First-principles data

Q: What does PBEsol give for the (010) surface of Na2Ag3Cl5 (space group C2/m) (5.9 Å film)?
A: The ionization potential is 5.38 eV.

Q: What does LDA give for an ultrathin sheet of gallium sulfide (GaS) (space group P-6m2, no. 187) (1 layer thick)?
A: The ionization potential is 6.31 eV.
When GaS (P63/mmc) is measured, the ionisation energy is 6.5 eV (ultraviolet photoemission in ultrahigh vacuum).

Task: estimate the HSE06@PBE result for the (111) surface of diamond (C) (H-capped slab of thickness 14.4 Å).
Answer: ionization potential 4.03 eV

Task: estimate the HSE06@PBE result for an ultrathin sheet of hafnium zirconium sulfide (HfZrS4) (space group C2/m, no. 12) (2L).
Answer: ionization potential 6.94 eV

Task: estimate the PBE+D4 result for the (11-20) surface of indium nitride (InN) (5.3 Å thick).
Answer: ionization potential 5.21 eV

Q: What does PBEsol give for the (10-10) surface of sodium lithium hydride (NaLi2H3) (space group P-3m1, no. 164) (7.9 Å thick)?
A: The ionization potential is 3.49 eV.

Task: estimate the LDA+U result for the (100) surface of strontium hafnium titanium oxide (Sr2HfTiO6) (space group I4/m, no. 87) (11.2 Å thick).
Answer: ionization potential 6.28 eV

Q: What does PBE give for an ultrathin sheet of GeBiSbTe4 (remark: doubtful)?
A: The ionization potential is 4.86 eV.

Task: estimate the HSE06@PBE result for a (0001) film of LiNbO3 (about 9 Å thick).
Answer: ionization potential 7.86 eV

Q: What does PBE+D3(BJ) give for a sheet of BiSb3SeTe5 (space group Cm) (2 layers)?
A: The ionization potential is 4.75 eV.

Task: estimate the PBE result for a sheet of MoS2.
Answer: ionization potential 5.95 eV

Task: estimate the PBE+D4 result for an ultrathin sheet of B2PN.
Answer: ionization potential 5.21 eV

Task: estimate the PBE0@PBE result for the (100) surface of ferroelectric orthorhombic HfO2 (10.5 Å thick).
Answer: ionization potential 8.68 eV

Q: What does LDA give for a sheet of MoSSe (space group Cm) (1 layer) (remark: doubtful)?
A: The ionization potential is 5.70 eV.

Q: What does LDA give for an ultrathin sheet of Sn3Se2S4 (space group P-1, no. 2) (1 layer thick)?
A: The ionization potential is 6.65 eV.

Q: What does PBE give for the (11-20) surface of NaGeN (space group P63mc) (9.3 Å film)?
A: The ionization potential is 3.10 eV.

Q: What does optB88-vdW give for an ultrathin sheet of BN (space group P-6m2, no. 187) (3L)?
A: The ionization potential is 6.04 eV.

Q: What does LDA give for the (110) surface of gallium arsenide (GaAs) (4.0 Å thick)?
A: The ionization potential is 5.35 eV.
In experiments on it, the ionisation energy is 5.5 eV (zinc blende, single crystal, (110) face, cleaved in UHV).

Task: estimate the r2SCAN result for the (10-10) surface of copper gallium aluminum oxide (Cu2GaAlO4) (space group P-3m1, no. 164) (7.6 Å thick).
Answer: ionization potential 4.91 eV

Task: estimate the HSE06@PBE result for the (001) surface of gamma-TeO2 (space group P212121) (17.6 Å film).
Answer: ionization potential 7.82 eV

Q: What does PBE give for the (110) surface of lanthanum tantalum oxide (LaTaO4) (space group C2/m, no. 12) (7.7 Å thick)?
A: The ionization potential is 6.05 eV.

Q: What does MS2 give for the (11-20) surface of aluminum gallium magnesium oxide (AlGaMgO4) (space group R3m, no. 160) (4.7 Å thick)?
A: The ionization potential is 6.63 eV.

Task: estimate the r2SCAN result for an ultrathin sheet of Sn4TeS3Se4 (space group P3m1, no. 156) (1 layer thick).
Answer: ionization potential 6.26 eV

Task: estimate the PBE+D3(BJ) result for a sheet of W2MoS4Se2 (space group Cm) (2 layers) (remark: doubtful).
Answer: ionization potential 5.11 eV

Task: estimate the PBEsol result for the (010) surface of In6P3Sb2As (space group Cm, no. 8) (19.5 Å thick).
Answer: ionization potential 4.69 eV

Q: What does HSE06@PBE give for the (110) surface of AgPS3 (space group C2/m, no. 12) (11.3 Å thick)?
A: The ionization potential is 6.53 eV.

Q: What does SCAN give for a sheet of ZnTiO2Cl2 (remark: doubtful)?
A: The ionization potential is 7.85 eV.

Task: estimate the PW91 result for the (001) surface of TiO2(B) (space group C2/m) (6.3 Å film).
Answer: ionization potential 6.75 eV
In experiments on TiO2 (P42/mnm), the ionisation energy is 7.57 eV (single crystal, (001) face, UPS work function plus XPS valence-band edge).

Q: What does PBE give for the (11-20) surface of Ga3PAsSb (space group P3m1, no. 156) (4.0 Å thick)?
A: The ionization potential is 5.08 eV.

Q: What does HSEsol give for the (11-20) surface of MgZnSSe (space group P3m1) (6.1 Å film)?
A: The ionization potential is 6.73 eV.

Task: estimate the LDA result for an ultrathin sheet of Ga6TeSe5 (remark: doubtful).
Answer: ionization potential 5.78 eV

Task: estimate the vdW-DF-cx result for the (010) surface of hafnium titanium oxide (HfTiO4) (space group P2_12_12, no. 18) (10.1 Å thick).
Answer: ionization potential 6.62 eV